SrNiGe (Pnma): calculated and measured properties

Volume. Experiment gives 22.71 Å³/atom (293 K, diffraction). Calculations give 22.54 Å³/atom with r²SCAN and 22.85 Å³/atom with PBE.